Q: What does PET-OMat-S (machine-learned potential) give for Fe₂Hf₄IrRh [P4/mmm]?
A: The cell volume per atom is 16.7 Å³/atom.

Task: estimate the WC result for cubic perovskite BaSiO3 [Pm-3m].
Answer: cell volume per atom 10.9 Å³/atom

Q: What does SevenNet-0+D3(BJ) (machine-learned potential) give for Pt₅S₈Se₂ [P3̄m1]?
A: The cell volume per atom is 18.0 Å³/atom.

Q: What does PET-OMat-S (machine-learned potential) give for C₂CaFe₂ [I4/mmm] (6 GPa)?
A: The cell volume per atom is 11.3 Å³/atom.

Q: What does vdW-DF3-opt2 give for NaPRb₂ [P6₃/mmc]?
A: The cell volume per atom is 33.2 Å³/atom.

Q: What does rVV10 give for O₅Sc₂Se [Aem2]?
A: The cell volume per atom is 12.7 Å³/atom.

Q: What does LDA give for CH₇N₇O₄ [Pc] (3 GPa)?
A: The cell volume per atom is 7.5 Å³/atom.
In the lab, CH7N7O4 (Pc) at ambient pressure shows a volume of 9.59 Å³/atom (293 K, diffraction).

Q: What does MACE-MPA-0 (machine-learned potential) give for Au₅In₂Ni [Pmm2]?
A: The cell volume per atom is 18.0 Å³/atom.

Task: estimate the rev-vdW-DF2 result for MnPdS₃Se [Cm].
Answer: cell volume per atom 17.9 Å³/atom

Q: What does SevenNet-l3i5 (machine-learned potential) give for Ti2MnCdC [P4/mmm]?
A: The cell volume per atom is 14.0 Å³/atom.

Q: What does TPSS give for O₈SnSr₆ [Fm3̄m]?
A: The cell volume per atom is 17.6 Å³/atom.

Task: estimate the PBEsol result for Co4PdPt3 [P-6m2].
Answer: cell volume per atom 13.0 Å³/atom

Task: estimate the rMS-RPBEl result for Al₂Pu [P6/mmm] (remark: not the ground state).
Answer: cell volume per atom 19.9 Å³/atom

Q: What does PET-OMAD-S (machine-learned potential) give for CuNi₃V₄ [Fmm2] (+0.75% biaxial strain parallel to (001))?
A: The cell volume per atom is 11.7 Å³/atom.

Task: estimate the PET-OMAD-S (machine-learned potential) result for Cr₃C₂ (chrome carbide) [P4/mbm] (+1.5% biaxial strain parallel to (110)).
Answer: cell volume per atom 8.4 Å³/atom
Experimentally, unstrained Cr3C2 (Pnma) has a volume of 9.02 Å³/atom (diffraction).

Q: What does PET-OMat-S (machine-learned potential) give for CoGdPbSi₂ [C2]?
A: The cell volume per atom is 19.4 Å³/atom.